Calculated properties

SevenNet-l3i5 (machine-learned potential) run on Rb2Cd8As3P3 [P2/m, monoclinic] finished: G_Hill = 14.03 GPa, E_VRH = 36.34 GPa, highest Γ-point phonon frequency of the simulation cell = 244.9 cm-1, formation energy referenced to the R-3m phases of RbCd4As3 and RbCd4P3 = 4.433 meV per atom, νH = 0.295, longitudinal sound velocity vl (polycrystalline) = 3.036 km/s
PET-MAD-S 1.6+D3(BJ) (machine-learned potential) run on Cs4RbCa2As3 (cesium rubidium calcium arsenide) [I4/mmm, tetragonal] finished: G_Hill = 13.01 GPa, E_VRH = 32.46 GPa, elastic stiffness constant C11 = 40.23 GPa, elastic stiffness constant C12 = 15.47 GPa, elastic stiffness constant C13 = 10.50 GPa, elastic stiffness constant C33 = 39.63 GPa
SevenNet-l3i5 (machine-learned potential) run on MnCoBiSb3 (manganese cobalt bismuth antimonide) [Pm, monoclinic] finished: G_Hill = 23.31 GPa, E_VRH = 62.52 GPa, highest Γ-point phonon frequency of the simulation cell = 223.5 cm-1
MACE-MPA-0 (machine-learned potential) run on CoPtNi [P3m1] finished: G_Hill = 99.32 GPa, E_VRH = 258.4 GPa, elastic stiffness constant C11 = 386.7 GPa, elastic stiffness constant C12 = 163.4 GPa, elastic stiffness constant C13 = 127.1 GPa, elastic stiffness constant C33 = 346.2 GPa
SevenNet-0+D3(BJ) (machine-learned potential) run on Al6AsP2Sb3 [P31m, trigonal] finished: G_Hill = 22.39 GPa, E_VRH = 60.41 GPa, highest Γ-point phonon frequency of the simulation cell = 405.9 cm-1, formation energy referenced to the P3m1 phases of Al2AsSb and Al2PSb = -0.424 meV per atom
DFT (PBEsol) run on SrCdZnAs2 (strontium cadmium zinc arsenide) [P3m1, trigonal] finished: G_Hill = 25.54 GPa, E_VRH = 66.59 GPa, elastic stiffness constant C11 = 106.0 GPa, elastic stiffness constant C12 = 36.68 GPa, elastic stiffness constant C13 = 33.55 GPa, elastic stiffness constant C33 = 90.71 GPa
SevenNet-0+D3(BJ) (machine-learned potential) run on Cd2GeSiO6 [R3, rhombohedral] finished: G_Hill = 50.89 GPa, E_VRH = 138.4 GPa, elastic stiffness constant C11 = 297.8 GPa, elastic stiffness constant C12 = 143.0 GPa, elastic stiffness constant C13 = 98.35 GPa, elastic stiffness constant C33 = 230.5 GPa
PET-OMat-S+D3(BJ) (machine-learned potential) run on In6Ga2Se5S3 [Pm, monoclinic] finished: G_Hill = 15.45 GPa, E_VRH = 39.36 GPa, νH = 0.274
MACE-MPA-0+D3(BJ) (machine-learned potential) run on BiSb3Te6 [Pm, monoclinic] finished: G_Hill = 17.66 GPa, E_VRH = 45.80 GPa, νH = 0.297; vs expt.: BiSb3Te6 (alloy, R-3m): shear modulus = 20 GPa (ultrasonic pulse-echo), Poisson's ratio = 0.28 (ultrasonic pulse-echo); Bi0.5Sb1.5Te3 (alloy, R-3m): Young's modulus = 48 GPa (polycrystal, spark plasma sintered, grain size about 0.5 um, pulse-echo)
PET-MAD-S 1.6+D3(BJ) (machine-learned potential) run on WMoS2Te2 [Cm, monoclinic] finished: G_Hill = 37.98 GPa, E_VRH = 91.47 GPa, νH = 0.204
PET-OMAD-S (machine-learned potential) run on SnPbSi4Ge6 [Pm, monoclinic] finished: G_Hill = 33.24 GPa, E_VRH = 84.70 GPa, highest Γ-point phonon frequency of the simulation cell = 443.9 cm-1, formation energy referenced to the Pmn21 phases of SnSi2Ge3 and PbSi2Ge3 = 0.886 meV per atom, νH = 0.274, longitudinal sound velocity vl (polycrystalline) = 4.589 km/s
PET-OMAD-S (machine-learned potential) run on InGaAl2Se6 (indium gallium aluminum selenide) [R3, rhombohedral] finished: G_Hill = 27.94 GPa, E_VRH = 74.33 GPa, highest Γ-point phonon frequency of the simulation cell = 297.0 cm-1, formation energy referenced to the R3c phases of InAlSe3 and GaAlSe3 = 2.625 meV per atom
PET-OMat-S (machine-learned potential) run on Hf3ZrPt4Ge4 (hafnium zirconium platinum germanide) [P-43m, cubic] finished: G_Hill = 56.68 GPa, E_VRH = 150.4 GPa, highest Γ-point phonon frequency of the simulation cell = 222.7 cm-1, formation energy referenced to the F-43m phases of ZrPtGe and HfPtGe = -0.585 meV per atom, νH = 0.327, longitudinal sound velocity vl (polycrystalline) = 4.299 km/s
MACE-MPA-0 (machine-learned potential) run on ZrTiGe2Si2 [C2] finished: G_Hill = 83.59 GPa, E_VRH = 207.7 GPa
PET-MAD-S 1.6+D3(BJ) (machine-learned potential) run on In4YGaAl6N12 [P1, triclinic] finished: G_Hill = 83.49 GPa, E_VRH = 216.1 GPa, highest Γ-point phonon frequency of the simulation cell = 782.0 cm-1, formation energy referenced to the Cm phases of In2GaAl3N6 and In2YAl3N6 = 0.673 meV per atom
PET-MAD-S 1.6 (machine-learned potential) run on Sr5Si2Se [P4/mmm] finished: G_Hill = 9.72 GPa, E_VRH = 26.41 GPa, elastic stiffness constant C11 = 34.19 GPa, elastic stiffness constant C12 = 33.30 GPa, elastic stiffness constant C13 = 19.39 GPa, elastic stiffness constant C33 = 71.44 GPa